Simulation summary

GGA-PBE gives BaSrNI (R3m, rhombohedral) a volume of 30.0 Å³ per atom.

GGA-PBE predicts that Sc2InAlN4 (P2/m) (-1.5% biaxial strain in the (001) plane, other dimensions held) has a computed smallest direct gap of 1.444 eV.

CHGNet 0.3.0+D3(BJ) (machine-learned potential) gives ordered AlSb0.25As0.75 (P-43m, cubic) a volume of 23.8 Å³ per atom.

r²SCAN predicts that YScBN3 (C2/m, monoclinic) has a density of 4.714 g/cm³, a mean distance to the nearest neighbour of 1.800 Å, a lattice constant a of 11.75 Å, a lattice constant b of 3.319 Å, a lattice constant c of 8.787 Å and a β of the conventional cell of 129.8 °.

GGA-PBE gives monoclinic potassium chlorostannate a density of 2.454 g/cm³, a mean distance to the nearest neighbour of 2.639 Å, a lattice constant a of 7.226 Å, a lattice constant b of 7.600 Å, a lattice constant c of 12.32 Å and a β of the conventional cell of 125.0 °. Experiment gives it a = 6.983, b = 7.012 Å (40 K, neutron powder diffraction, on the paper's own axes). Experiment gives K2SnCl6 (cubic, Fm-3m) a density of 2.71 g/cm³.

GGA-PBEsol gives dicobalt phosphide (Fm-3m, cubic) a density of 7.470 g/cm³, a mean distance to the nearest neighbour of 2.207 Å, a lattice constant a of 5.096 Å and a mean distance from the Co site to its 4 nearest neighbours of 2.207 Å. Experimentally, Co2P (Pnma) has a density of 7.55 g/cm³ (theoretical density).

SevenNet-l3i5 (machine-learned potential) gives LiCu3 (I4/mmm, tetragonal) a formation energy of -0.05 eV per atom.

optB88-vdW predicts that ordered Mg0.5Hg0.5I2 (P-4m2, tetragonal) (-0.75% equibiaxial strain in (001)) (remark: without LO-TO splitting) has a highest zone-center phonon of 316 cm⁻¹.